DFT results

[LC-ωPBE] wolframite InTaO4 (P2/c), on the r2SCAN structure: calculated least direct gap = 11.09 eV
[OFR2] matlockite-type lead bromide fluoride: calculated least direct gap = 2.65 eV
[HSE06] Cu2ZnGeSe4 (I-4), on the r2SCAN structure: calculated least direct gap = 1.05 eV; vs expt.: band gap 1.38 eV (powder, diffuse reflectance)
[HLE17] Cs2SnP2Se6 (P21/c), on the r2SCAN+rVV10 structure: calculated least direct gap = 2.15 eV; vs expt.: band gap 2.06 eV (monoclinic)
[PBE0] rock-salt rubidium chloride (Fm-3m, No. 225): calculated least direct gap = 6.93 eV; vs expt.: band gap 8.2 eV (NaCl type)
[optB86b-vdW] Pb2MnO4 (P-421c, No. 114): calculated least direct gap = 1.42 eV
[PBE+U] spinel manganous ferrite: calculated least direct gap = 1.04 eV
[revPBE+D3] rock-salt baria: calculated least direct gap = 2.14 eV; vs expt.: smallest direct gap 3.98 eV (NaCl type, single crystal, 2 K, direct gap at X point)
[r²SCAN0] Na2ZnSn2S6 (Fdd2, No. 43), lattice parameters and atomic positions from r2SCAN+rVV10: calculated least direct gap = 3.77 eV; vs expt.: band gap 2.71 eV (orthorhombic)
[r²SCAN0] cubic caesium calcium chloride: calculated least direct gap = 8.11 eV
[PBEsol] Na3WO4Cl (P4/nmm, No. 129): calculated least direct gap = 4.62 eV
[HSE06 with spin-orbit coupling] cubic perovskite barium zirconium oxide, based on the r2SCAN crystal structure: calculated least direct gap = 4.90 eV; vs expt.: smallest direct gap 5.3 eV (cubic perovskite, Γ-Γ)
[B3LYP] BaCu2GeS4 (P3121, No. 152), based on the r2SCAN crystal structure: calculated least direct gap = 2.65 eV; vs expt.: band gap 2.47 eV (powder)
[AM05] monoclinic gallium monotelluride (remark: it relaxed far from the starting structure): calculated least direct gap = 1.53 eV; vs expt.: band gap 1.66 eV (layered, 300 K)
[r²SCAN0] BaHo2CuO5 (Pnma) (remark: 4f levels left out): calculated least direct gap = 5.27 eV
[B3LYP] B1 sodium hydride: calculated least direct gap = 6.37 eV
[HSEsol] SbF3 (Ama2): calculated least direct gap = 6.16 eV
[r2SCAN] CdI2-type cobaltous bromide: calculated least direct gap = 1.61 eV; vs expt.: CoBr2 (P-3m1): band gap 3.0 eV (film, 1 layer, scanning tunnelling spectroscopy)
[LC-ωPBE] antimony selenide iodide (Pnma, No. 62), lattice parameters and atomic positions from r2SCAN+rVV10: calculated least direct gap = 6.21 eV
[PBE+D3] NaBaP3O9 (P212121, No. 19): calculated least direct gap = 5.53 eV
[HSE06] gamma-indium(II) selenide (R3m, No. 160): calculated least direct gap = 1.53 eV; vs expt.: smallest direct gap 1.35 eV (rhombohedral)
[MS2] BaMn2Sb2 (I4/mmm, No. 139): calculated least direct gap = 0.44 eV; vs expt.: band gap 0.41 eV (tetragonal ThCr2Si2-type, four-probe electrical resistivity)
[r²SCANh] pentasilver orthoperiodate (R-3c, No. 167): calculated least direct gap = 1.04 eV; vs expt.: band gap 1.4 eV (optical)
[DD-r²SCANH] B6P (R-3m), on the r2SCAN structure: calculated least direct gap = 3.59 eV
[HISS] cesium vanadium trioxide (Pbcm, No. 57), based on the r2SCAN crystal structure: calculated least direct gap = 5.48 eV
[HSE06] Cs2ZnGe3Te8 (P212121, No. 19), lattice parameters and atomic positions from r2SCAN+rVV10: calculated least direct gap = 1.17 eV; vs expt.: band gap 1.07 eV (orthorhombic)
[B3LYP] tetragonal bismuth(III) oxychloride (P4/nmm, No. 129) (remark: it relaxed far from the starting structure): calculated least direct gap = 4.72 eV; vs expt.: smallest direct gap 3.5 eV (298 K, optical absorption)
[PBEsol] trirhenium nonachloride (R-3m, No. 166) (remark: it relaxed far from the starting structure): calculated least direct gap = 1.12 eV
[LAK] cubic scandium sesquioxide, based on the r2SCAN crystal structure: calculated least direct gap = 4.61 eV; vs expt.: optical gap 5.65 eV (polycrystal, Tauc analysis of the UV absorption edge)
[r2SCAN] palladium(II) iodate (Pbca, No. 61): calculated least direct gap = 1.55 eV
[rVV10] rutile iron difluoride (P42/mnm, No. 136): calculated least direct gap = 0.53 eV
[G₀W₀@HSE06] CsSbS2 (P21/c, No. 14), lattice parameters and atomic positions from r2SCAN+rVV10: calculated least direct gap = 3.46 eV